Simulation summary

1. monoclinic Mg3Ga2SnO8 (Cm): r2SCAN+D3(BJ) calculated widest gap near the Fermi level 3.114 eV, calculated gap between filled and empty levels 3.114 eV
2. triclinic MgZn5SeTe5 (P1), Bi-for-Zn substitution (site 1 of 5), sublattice concentration 1/10: optPBE-vdW calculated widest gap near the Fermi level 0.875 eV, calculated gap between filled and empty levels 0.000 eV
3. Cs2AgAs (Cmcm), neutral Cs vacancy, 32-atom cell: HSEsol calculated widest gap near the Fermi level 1.371 eV, net spin moment of the cell 1 μB, largest spin moment on one atom 0.110 μB
4. triclinic ordered Pb4SnS2.5Se2.5 (P-1): B3LYP calculated widest gap near the Fermi level 0.794 eV, calculated gap between filled and empty levels 0.794 eV
5. monoclinic ordered ZnS0.625Te0.375 (Cm): HSE06 calculated widest gap near the Fermi level 1.813 eV, calculated gap between filled and empty levels 1.813 eV
6. orthorhombic Sc2PbZrO6 (Pmn2_1), F-for-O substitution (site 1 of 4), sublattice concentration 1/24: r2SCAN calculated widest gap near the Fermi level 2.632 eV, calculated gap between filled and empty levels 0.780 eV
7. perovskite ScVO3: HSE06 (remark: doubtful) calculated widest gap near the Fermi level 2.439 eV
8. tetragonal CaSc2O4 (I4_1/amd), Se-for-O substitution, sublattice concentration 1/16: HSE06 calculated widest gap near the Fermi level 4.117 eV, calculated gap between filled and empty levels 4.117 eV
9. tetragonal RbAgI2 (I-4m2), Br-for-I substitution, sublattice concentration 1/18: HSE06 calculated widest gap near the Fermi level 3.264 eV, calculated gap between filled and empty levels 3.264 eV
10. CoGeO3 (C2/c), neutral O vacancy (site 2 of 3), 40-atom cell: r2SCAN+rVV10 calculated widest gap near the Fermi level 0.960 eV, calculated gap between filled and empty levels 0.960 eV
11. hexagonal InGaO3, S-for-O substitution (4-fold site), sublattice concentration 1/18: HSE06 calculated widest gap near the Fermi level 2.716 eV, calculated gap between filled and empty levels 2.716 eV [measured: undoped InGaO3 (β-Ga2O3 type, C2/m): band gap = 3.3 eV (approximate)]
12. Ca2Bi2Se5 (P-3m1), Lu substituting for Ca, 1 in 8: mBEEF calculated widest gap near the Fermi level 1.208 eV, calculated gap between filled and empty levels 0.000 eV
13. orthorhombic YSc2In3N6 (Pmm2), P-for-N substitution (site 3 of 6), sublattice concentration 1/12: HSE06 calculated widest gap near the Fermi level 1.335 eV, calculated gap between filled and empty levels 1.335 eV
14. cubic Tl2PtCl6 (Fm-3m), Br-for-Cl substitution, sublattice concentration 1/24: HISS calculated widest gap near the Fermi level 3.393 eV, calculated gap between filled and empty levels 3.393 eV
15. rhombohedral MgTe (R3m), In-for-Mg substitution (site 1 of 3), sublattice concentration 1/21: PBEsol+D3 (remark: doubtful: the moment doesn't fit the electron count, so bands are partly filled on this k-mesh) calculated widest gap near the Fermi level 1.584 eV, calculated gap between filled and empty levels 0.000 eV [measured: undoped MgTe (zincblende, F-43m): band gap = 3.4 eV (direct, low temperature)]
16. monoclinic Cs2Cd2SPo2 (C2/m): DD-RSH-CAM calculated widest gap near the Fermi level 2.131 eV, calculated gap between filled and empty levels 2.131 eV
17. cubic Tl3NbS4 (I-43m), Hg-for-Tl substitution, with 8.33% mercury: HSE06 calculated widest gap near the Fermi level 1.280 eV, calculated gap between filled and empty levels 0.776 eV, net spin moment of the cell 1 μB, largest spin moment on one atom 0.357 μB [measured: undoped Tl3NbS4 (I-43m): band gap = 2.58 eV]
18. trigonal SrZrTeO6 (P312), Hf-for-Zr substitution, sublattice concentration 1/6: HISS calculated widest gap near the Fermi level 5.750 eV, calculated gap between filled and empty levels 5.750 eV
19. LiH3O2 (C2/m): r2SCAN+D3(BJ) calculated widest gap near the Fermi level 5.576 eV, calculated gap between filled and empty levels 5.576 eV
20. trigonal RbGeO6I (P312), neutral interstitial Ge, supercell of 27 atoms: HSE06 calculated widest gap near the Fermi level 3.402 eV, calculated gap between filled and empty levels 3.402 eV
21. cubic ordered Sr0.25Ca0.75O (Pm-3m): HISS calculated widest gap near the Fermi level 5.869 eV, calculated gap between filled and empty levels 5.869 eV
22. rhombohedral ordered Mg0.5Zn0.5Se0.5Te0.5 (R3m), neutral antisite Se on the Te sublattice, supercell of 28 atoms: HSE06 calculated widest gap near the Fermi level 1.607 eV, calculated gap between filled and empty levels 1.607 eV
23. Pb4SeTe3 (Pmmm), Bi substituting for Pb (site 2 of 3), 1 in 16: mBEEF calculated widest gap near the Fermi level 0.400 eV, calculated gap between filled and empty levels 0.000 eV
24. 2H-WS2, Si-for-W substitution, sublattice concentration 1/8: HSE06+D3(BJ) calculated widest gap near the Fermi level 0.901 eV, calculated gap between filled and empty levels 0.000 eV [measured: WS2 (layered van der Waals crystal, P63/mmc): band gap = 1.4 eV (300 K, ionic liquid-gated ambipolar transistor transfer curves)]
25. orthorhombic CdP2 (Pna2_1): r2SCAN+SOC (remark: doubtful: the k-points may have missed a band edge, or a crossing of bands) calculated widest gap near the Fermi level 1.728 eV, calculated gap between filled and empty levels 1.728 eV [measured: CdP2 (P43212): band gap = 2.02 eV (single crystal, 293 K)]
26. triclinic NiCO5 (P1): DD-r2SCANH (remark: doubtful: a missing or small moment may come from starting with too little spin, or none) calculated widest gap near the Fermi level 2.722 eV, calculated gap between filled and empty levels 2.722 eV
27. B1 YN, Ce-for-Y substitution, sublattice concentration 1/16: HSE06 calculated widest gap near the Fermi level 1.064 eV, calculated gap between filled and empty levels 0.000 eV [measured: undoped YN (Fm-3m): band gap = 1.5 eV]
28. rhombohedral NaAg2BiBr6 (R3), neutral O at an interstitial site, supercell of 30 atoms: r2SCAN calculated widest gap near the Fermi level 2.221 eV, calculated gap between filled and empty levels 2.221 eV
29. YAB (YAl3B4O12) (R32), Ga-for-B substitution (site 1 of 2), sublattice concentration 1/8: HSE06 calculated widest gap near the Fermi level 6.772 eV, calculated gap between filled and empty levels 6.772 eV [measured: undoped YAl3B4O12 (R32): optical gap = 7.29 eV (vacuum-ultraviolet transmission cutoff)]
30. monoclinic RbLiZnO2 (C2/m), S-for-O substitution (3-fold site), with 12.5% sulfur: PBEsol calculated widest gap near the Fermi level 2.229 eV, calculated gap between filled and empty levels 2.229 eV
31. orthorhombic CaV2O5 (Pmmn): DSH (remark: doubtful) calculated widest gap near the Fermi level 4.889 eV
32. chalcopyrite ZnSnP2, S-for-P substitution, sublattice concentration 1/16: r2SCAN calculated widest gap near the Fermi level 0.941 eV, calculated gap between filled and empty levels 0.000 eV [measured: undoped ZnSnP2 (chalcopyrite, I-42d): band gap = 1.45 eV]